1T-ZrTe2 (P-3m1, trigonal) / r2SCAN+D3(BJ) / formation energy from the elements: -1.06 eV atom⁻¹ [lab value: formation enthalpy -294.1 kJ/mol (powder, 298.15 K, fluorine combustion calorimetry)]
HfZrCoNi (Amm2) / hybrid DFT (HSE06) / N(E) within ~0.4 eV of EF: 0.602 states/eV per atom
tetragonal Co2DyBC (I4mm, tetragonal) / SevenNet-l3i5 (machine-learned potential) / elastic constant C44: 42.47 GPa / polycrystalline Poisson's ratio ν (Hill average): 0.323 / longitudinal acoustic velocity (polycrystalline average): 5.544 km/s / vt (polycrystal): 2.835 km/s / Debye temperature (elastic): 417.7 K
Sr3Pb3N2Bi2 (P-6m2), 1 + 1 superlattice / DFT-LDA (remark: doubtful: it includes the strain energy of another functional's geometry) / formation energy from the elements: -0.46 eV atom⁻¹
NbTaAl (P63/mmc) / hybrid DFT (HSE06) / N(E) within ~0.4 eV of EF: 0.508 states/eV per atom
BaCaCuZn4Ge3 (Pmm2), 1 + 1 superlattice / DFT (PBEsol) / N(E) within ~0.4 eV of EF: 0.323 states/eV per atom
monoclinic InCuSeS (Pm, monoclinic), 2 + 2 superlattice / hybrid DFT (HSE06) / mh* (harmonic average over directions): 0.310 m0
monoclinic SnPbCdZnRb4 (Cm, monoclinic) / PBE0 / theoretical band gap: 1.13 eV
VSe2H, sheet, two layers, turned 180°, Se over H / DFT (r2SCAN) / ionization energy: 5.80 eV
tetragonal Sn8AuCuNi2 (P4/mmm, tetragonal), 1 + 1 superlattice / MACE-MPA-0 (machine-learned potential) / bulk elastic modulus: 72 GPa
orthorhombic RhIrSi2 (Pmn21, orthorhombic), 2 + 2 superlattice / PET-OMat-S (machine-learned potential) / volume: 14.2 Å3/atom
monoclinic Al4RuOs (P21/c, monoclinic), 2 + 2 superlattice / PET-MAD-S 1.6 (machine-learned potential) / G_VRH: 102.5 GPa / aggregate Young's modulus Y (VRH): 255.4 GPa / polycrystalline Poisson's ratio ν (Hill average): 0.245 / longitudinal acoustic velocity (polycrystalline average): 6.188 km/s / vt (polycrystal): 3.594 km/s / Debye temperature (elastic): 493.6 K